{"formula": "LiLu5Ti2O12", "sg": "P-1", "xc": "r²SCANh", "calculated band gap [eV]": 4.58}
{"formula": "Co5Pt13Sn2", "sg": "P4/mmm", "xc": "PBE", "enthalpy of formation [eV per atom]": -0.14}
{"formula": "UNCl3", "sg": "#63", "xc": "r²SCAN+rVV10", "cell volume per atom [Å^3/atom]": 24.2}
{"formula": "LiZnMn2S4 (lithium zinc manganese sulfide)", "sg": "#7", "case": "transition: Curie", "xc": "r²SCAN linear response", "Weiss constant θ from linear-response Jij [K]": 154}
{"formula": "CsIO4", "sg": "#125", "xc": "r²SCAN", "enthalpy of formation [eV per atom]": -0.72}
{"formula": "ZrFe6Ge6 (zirconium iron germanide)", "sg": "#191", "xc": "r²SCAN", "net magnetization [μB per atom]": 0.00}
{"formula": "ScSn2F7", "sg": "P42/mnm", "xc": "the learned potential PET-MAD, at its own relaxed structure and not DFT's", "equilibrium volume predicted by a machine-learned interatomic potential [Å^3/atom]": 19.98, "MLFF-predicted E_form after MLFF relaxation [eV per atom]": -3.040, "formation energy with respect to competing phases, with relaxations and energies from the same ML interatomic potential [meV per atom]": 112}
{"formula": "Rb2CuTaSe4 (rubidium copper tantalum selenide)", "sg": "#70", "xc": "r²SCAN", "cell volume per atom [Å^3/atom]": 31.5, "measured": "volume 31.01 Å³/atom (diffraction)"}
{"formula": "ScIn2I7 (scandium indium iodide)", "sg": "#1", "xc": "r²SCAN+rVV10", "ρ [g/cm3]": 4.34, "decomposition energy (negative if stable) [meV per atom]": 99, "cohesive energy Ec [eV per atom]": 2.79}
{"formula": "Ir2NbSb", "sg": "Fm-3m", "case": "(100) surface, another cut", "xc": "r²SCAN+rVV10", "remark": "perhaps lowered by a distortion", "surface formation energy [J m⁻²]": 1.45}
{"formula": "Ag3O4 (silver oxide)", "sg": "#14", "xc": "a test of r²SCAN's magnetic order (no splitting calculated)", "mean AM spin splitting at the HSE06 level [eV]": 0.000}
{"formula": "KCuAu2S2 (potassium copper gold sulfide)", "sg": "#13", "xc": "r²SCAN", "cell volume per atom [Å^3/atom]": 25.4}